## LiTe2S (space group Cm)
PET-MAD-S 1.6 (machine-learned potential) results
remark: without LO-TO splitting
ω_max(Γ): 383 1/cm

## ZnCdTe2 (space group P3m1), at the lattice parameters of PbZnTe2
rVV10 results
remark: without LO-TO splitting
ω_max(Γ): 181 1/cm

## TiNbAl (space group P63/mmc)
PET-MAD-S 1.6 (machine-learned potential) results
remark: without LO-TO splitting
ω_max(Γ): 360 1/cm

## 3R-niobium disulfide, under biaxial strain of +0.5% in the (0001) plane
GFN1-xTB (tight binding) results
remark: doubtful: it relaxed to a cell whose proportions differ from the given one's by over 8%; without LO-TO splitting
ω_max(Γ): 336 1/cm
measured: unstrained NbS2 (3-layer polytype, R3m): highest zone-centre phonon = 450 cm⁻¹ (Raman spectroscopy)

## AgK5O2S (space group P4/mmm)
DFT (PBEsol) results
remark: without LO-TO splitting
ω_max(Γ): 550 1/cm

## ScRbTe2 (space group R-3m)
PET-MAD-S 1.6 (machine-learned potential) results
remark: without LO-TO splitting
ω_max(Γ): 244 1/cm

## MgZr3N4 (space group I4/mmm)
MACE-MPA-0 (machine-learned potential) results
remark: without LO-TO splitting
ω_max(Γ): 450 1/cm

## Zn2AgCuRb2Se4 (space group C2/m), -2.4% [100] uniaxial strain
r2SCAN meta-GGA results
remark: without LO-TO splitting
ω_max(Γ): 312 1/cm

## chalcopyrite magnesium silicon phosphide, +1% [110] uniaxial strain
r2SCAN meta-GGA results
remark: without LO-TO splitting
ω_max(Γ): 481 1/cm

## BiSn2Cd2As3 (space group C2)
PET-MAD-S 1.6 (machine-learned potential) results
remark: without LO-TO splitting
ω_max(Γ): 214 1/cm

## ZnCa4O5 (space group I4), shear strain of +1.8% between the [001] and [110] directions
DFT (PBEsol) results
remark: without LO-TO splitting
ω_max(Γ): 440 1/cm

## CuAgBa2Sb2 (space group P-6m2)
HSE06 hybrid DFT results
remark: without LO-TO splitting
ω_max(Γ): 161 1/cm

## zinc diphosphide (ZnP2) (space group P-3m1)
DFT-LDA results
remark: without LO-TO splitting
ω_max(Γ): 372 1/cm

## Mg3Co2Nb3 (space group P-62m)
PET-OMat-S (machine-learned potential) results
remark: without LO-TO splitting
ω_max(Γ): 363 1/cm

## Bi2S2Se (space group R-3m)
PET-OMat-S+D3(BJ) (machine-learned potential) results
remark: without LO-TO splitting
ω_max(Γ): 258 1/cm

## SnAl2MgO6 (space group R3), under biaxial strain of +0.5% in the (0001) plane
DFT (PBEsol) results
remark: without LO-TO splitting
ω_max(Γ): 681 1/cm